At the DFT (PBEsol) level, PtRhW6 (space group P4/mmm) shows an average volume per atom of 15.3 Å³/atom.

According to PET-OMAD-S (machine-learned potential), AlGa4YN6 (space group P3m1) has an average volume per atom of 12.2 Å³/atom.

According to MACE-MPA-0 (machine-learned potential), Ni4Co2FeMn (space group Pmm2) (uniaxial [100] strain of -1%) has an average volume per atom of 11.3 Å³/atom.

According to MACE-MPA-0 (machine-learned potential), Pb2TiSnO6 (space group I4mm) has an average volume per atom of 13.5 Å³/atom.

At the revPBE+D3 level, alpha-CsCl (space group Pm-3m) (-0.5% biaxial strain in the (111) plane) shows an average volume per atom of 38.5 Å³/atom. In experiments on unstrained CsCl (Pm-3m), the volume is 35.04 Å³/atom (diffraction).

According to Stillinger-Weber (force field), Hg5S2Se2Te (space group Imm2) has an average volume per atom of 27.8 Å³/atom.

At the DFT (PBE) level, L21 InCu2Y shows an average volume per atom of 18.4 Å³/atom. When it is measured, the volume is 17.98 Å³/atom (diffraction).

At the DFT (PBE) level, CaSrHf2O6 (space group Amm2) shows an average volume per atom of 14.3 Å³/atom.